First-principles data

| crystal | space group | theory | volume [Å^3/atom] | measured |
|---|---|---|---|---|
| Nb$_{2}$O$_{5}$ (niobium pentoxide) | Pmmn | r2SCAN | 14 | Nb2O5 (C2/c): volume 11.91 Å³/atom (diffraction) |
| HfWO$_{4}$ | Pc | r2SCAN | 11 | - |
| monoclinic ZrO2 | P21/c | PET-OMat-S (machine-learned potential) | 12 | volume 11.88 Å³/atom (diffraction) |
| ordered Hf$_{0.25}$Ti$_{0.75}$O$_{2}$ | P$\bar{4}$m2 | LDA+U | 10 | - |